First-principles data

According to DFT (r2SCAN), AgCoCrO4 in Imma has a net magnetization of 0.29 μB/atom.
At the optB88-vdW level, rhombohedral NaLiNb₂O₆ in R3, No. 146 shows a calculated lowest direct bandgap of 3.232 eV.
According to PET-MAD-S 1.6+D3(BJ) (machine-learned potential), monoclinic BiSbSeTe₂ in C2/m, No. 12 (+3% biaxial strain parallel to (100)) has a strain energy per atom of 9.859 meV/atom and a mean biaxial stress (tension positive) of 1.512 GPa.
According to HSE06@PBE, MgCdAl4O8 in F-43m has a calculated energy gap of 5.29 eV.
At the DFT (PBEsol) level, hexagonal In₂GaAlO₆ in P6̄m2, No. 187 (-2% biaxial strain parallel to (112̄0)) shows a lowest ω_opt(Γ) (< 0 if imaginary) of 87.31 cm⁻¹, a ⟨ε∞⟩ of 4.177 and a n∞ (orientational average) of 2.044.
At the PBE+D3 level, trigonal Cd₂SeTe in P3m1, No. 156 (under biaxial strain of +3% in the (0001) plane, other dimensions fixed) shows a strain energy per atom of 14.93 meV/atom and a mean biaxial stress (tension positive) of 2.564 GPa.
At the PBE+SOC level, orthorhombic CoWP in Pnma, No. 62 (at a pressure of 6 GPa) shows a near-Fermi-level density of states (DOS, window half-width ≈ 0.4 eV) of 0.625 states/eV per atom.
At the optB88-vdW level, orthorhombic HfTa₂Ge₆ in C222, No. 21 (-1% biaxial strain parallel to (100)) shows a near-Fermi-level density of states (DOS, window half-width ≈ 0.2 eV) of 0.260 states/eV per atom.
At the DFT (PBE) level, a sheet of TaNbO2Se2 shows a WF of 5.94 eV.
When unstrained SiO2 (P42/mnm) is measured, the volume is 7.77 Å³/atom (diffraction). According to DFT (PBEsol), stishovite (SiO2) in P42/mnm (-1.2% uniaxial strain along [110]) has an atomic volume of 7.8 Å3/atom.
At the DFT (PBEsol) level, TlAlSSe in R3m (remark: without LO-TO splitting) shows a highest Γ-point phonon frequency of 362 cm⁻¹.
According to PBE+D3(BJ), monoclinic HfZrS₂Se₂ in Pm, No. 6 has a lowest ω_opt(Γ) (< 0 if imaginary) of 64.79 cm⁻¹.
At the DFT (PBEsol) level, trigonal InGaSb₂ in P3m1, No. 156 shows a lowest ω_opt(Γ) (< 0 if imaginary) of 30.52 cm⁻¹.
At the DFT (PBEsol) level, orthorhombic GeSi₂O₆ in C222, No. 21 (+1.5% biaxial strain parallel to (001)) shows a d_max from O to its first coordination shell of 1.734 Å and a strain along the (001) plane normal of -1.893 %.
According to DFT (PBEsol), orthorhombic In₂PBr in Ima2, No. 46 has a heat of formation of -0.20 eV per atom.
According to DFT (PBEsol), tetragonal Li₂NaGa₂ in I4/mmm, No. 139 (at the lattice parameters of Li₂SrGa₂) has a near-Fermi-level density of states (DOS, window half-width ≈ 0.2 eV) of 0.432 states/eV per atom.
At the MACE-MPA-0 (machine-learned potential) level, rhombohedral Ag₂TiWS₆ in R3, No. 146 shows a heat of formation of -0.41 eV per atom.
At the DFT (PBEsol) level, orthorhombic SrCaPI in Pmm2, No. 25 (at a pressure of 4.5 GPa) shows a d_max from I to its first coordination shell of 3.171 Å and a (V − V0)/V0 of -13.74 %.
At the PBE+SOC level, a sheet of ZrSe2 shows a calculated energy gap of 0.27 eV.
At the DFT (PBE) level, tetragonal CoAgZn₂ in P4/mmm, No. 123 (remark: without LO-TO splitting) shows a highest Γ-point phonon frequency of 227 cm⁻¹.
At the EAM (force field) level, Pt2NiAg2Cu7 in Pmm2 (+2% biaxial strain in the (001) plane) shows a strain energy per atom of 2.566 meV/atom and a mean biaxial stress (tension positive) of 1.507 GPa.
In experiments on unstrained BN (hexagonal, AA' stacking, P63/mmc), the highest zone-centre phonon is 1366 cm⁻¹ (Raman spectroscopy). At the GFN1-xTB (tight binding) level, orthorhombic BN (boron nitride) in Fmm2, No. 42 (uniaxial [001] strain of -3%) (remark: without LO-TO splitting) shows a highest Γ-point phonon frequency of 1339 cm⁻¹.
At the DFT (PBEsol) level, rhombohedral YAlO₃ (yttrium monoaluminate) in R32, No. 155 shows a conduction-band effective mass of 0.48 m0.
In the lab, LiC (Immm) shows a volume of 11.99 Å³/atom (diffraction). According to MACE-MPA-0 (machine-learned potential), orthorhombic LiC in Immm, No. 71 has an atomic volume of 11.7 Å3/atom.
At the r2SCAN+rVV10 level, rhombohedral Sn₂BiTaO₆ in R3̄, No. 148 shows a conduction-band effective mass of 0.98 m0.
According to rev-vdW-DF2, trigonal TiMoSe₄ in P3̄m1, No. 164 has an atomic volume of 21.1 Å3/atom.
At the DFT (r2SCAN) level, monoclinic YSc₄GaN₆ in Cm, No. 8 shows a lattice parameter a of 10.22 Å, a lattice constant b of 4.559 Å, a c lattice constant of 6.442 Å, a D_calc of 4.953 g/cm³, a mean nearest-neighbour distance of 2.187 Å and a lattice parameter β (conventional cell) of 109.2 °.
According to DFT (PBE), rhombohedral Ti₈C₅ in R3̄m, No. 166 (under biaxial strain of -3.6% in the (0001) plane, other dimensions fixed) has a near-Fermi-level density of states (DOS, window half-width ≈ 0.4 eV) of 0.494 states/eV per atom, a strain energy per atom of 53.91 meV/atom and a mean biaxial stress (tension positive) of -19.38 GPa.
At the PET-OMat-S (machine-learned potential) level, Ga6N3P2As in P3m1 (+1.2% biaxial strain in the (0001) plane) shows a strain energy per atom of 2.678 meV/atom and a mean biaxial stress (tension positive) of 2.139 GPa.
According to PBE+U, Cu2NiF5 in C2/c has a heat of formation of -1.85 eV per atom.
According to DFT (PBEsol), wurtzite indium monoarsenide (shear strain of +0.75% between the [11̄00] and [112̄0] directions) has a lowest ω_opt(Γ) (< 0 if imaginary) of 37.37 cm⁻¹.
In experiments on unstrained Te (P3121), the band gap is 0.33 eV (0 K). At the PBE+D3(BJ) level, trigonal Te in P3221 (+2.4% uniaxial strain along [0001]) shows a calculated energy gap of 0.00 eV.